Computed values

When RhCs$_{2}$H$_{5}$ (No. 42) is calculated with DFT (r2SCAN), the volumetric mass density is 3.33 g/cm³ and the cohesive energy of the solid is 2.56 eV per atom.
When Mo$_{2}$Fe$_{5}$Li$_{3}$O$_{10}$ (No. 2) is calculated with r2SCAN+U, the volumetric mass density is 5.41 g/cm³ and the energy relative to the most stable decomposition products is 26 meV/atom.
When KRbIF$_{2}$ (No. 139) is calculated with hybrid DFT (HSE06), the calculated E$_{g}$^dir is 2.39 eV.
When PF$_{3}$NH$_{3}$ (No. 8) is calculated with r2SCAN+D4, the volumetric mass density is 1.70 g/cm³ and the energy relative to the most stable decomposition products is 148 meV/atom.
We ran DFT (r2SCAN) on Fe$_{3}$CaO$_{5}$ (No. 12) (remark: the magnetic order is undecided) and found that its max. atomic moment is 3.69 μB, its saturation magnetisation μ_0M_s is 0.00 T, its magnitude of the spin polarization at the Fermi level is 0.0 % and its energy of the lowest non-ferromagnetic order relative to the ferromagnetic state is -172.7 meV per magnetic atom. In the lab, Fe3CaO5 (Cmcm) shows an ordered moment of 3.792 μB (for Fe, 5 K, neutron powder diffraction).
When NbW3O8 (P1) is calculated with DFT (r2SCAN) (remark: the magnetic order is undecided), the total magnetic moment per atom is 0.00 μ_B/atom.
We ran hybrid DFT (HSE06) on Ca2H(BH4)3 (I-4m2) and found that its calculated E$_{g}$^dir is 4.83 eV.
We ran DFT (r2SCAN) on YCrO2S (Imma) and found that its calculated energy gap is 1.03 eV.